Calculated properties

GeSiO4 in No. 164 by DFT-PBE => enthalpy of formation -2.11 eV/atom
diamond cubic silicon by SCAN => cell volume per atom 20.0 Å³ per atom [lab value: volume 20.02 Å³/atom (300 K, diffraction)]
L12 Rh3Nb by MACE-MPA-0 (machine-learned potential) => incompressibility 265 GPa
Ni2Pd2GeSi3 in No. 6, -0.5% (001) biaxial strain by MACE-MPA-0 (machine-learned potential) => cell volume per atom 13.7 Å³ per atom